Calculated properties

1. As1 Cu4 K1 S4 (#4): LDA lattice constant a 6.299 Å, lattice constant b 6.240 Å, lattice constant c 9.281 Å, cell angle β 101.53 degrees
2. honeycomb Li2IrO3: HSE06 bulk modulus 100 GPa [experiment: bulk modulus 106 GPa (single crystal, synchrotron single-crystal XRD to 3.8 GPa)]
3. O4 Se1 Sr1 (#14): r2SCANh volume 14 Å³/atom [experiment: volume 14.52 Å³/atom (diffraction)]
4. matlockite-type BiOI: r2SCAN formation energy -1.0 eV/atom
5. monazite-(Nd) (NdPO4): r2SCAN0 electronic permittivity 3.07
6. chalcopyrite LiGaTe2 (I-42d): r2SCAN+D3 formation energy -0.7 eV/atom
7. BaV6O11 (P63/mmc): r2SCAN+U spin moment of V 1.46 μB
8. orthorhombic I (Cmce): r2SCAN0 (remark: of the electrons alone, at long wavelengths) refractive index 2.38, birefringence 1.35 [experiment: refractive index 3.34 (at 1800 nm)]
9. spinel Ag2MoO4: r2SCAN volume 14 Å³/atom [experiment: volume 14.45 Å³/atom (298 K, diffraction)]
10. rock-salt SnTe (#225): r2SCAN+D3 lattice constant a 6.327 Å [experiment: a = 6.313 Å (fcc, 298 K)]
11. monoclinic NiP2: OFR2 formation energy -0.4 eV/atom [experiment: formation enthalpy -129.3 kJ/mol, or -0.4467 eV/atom (298 K, relative to white phosphorus)]
12. Be (#194): r2SCAN+D4 (remark: the same as without the splitting, since it has no polar mode) highest phonon at Γ with LO-TO splitting 716 cm⁻¹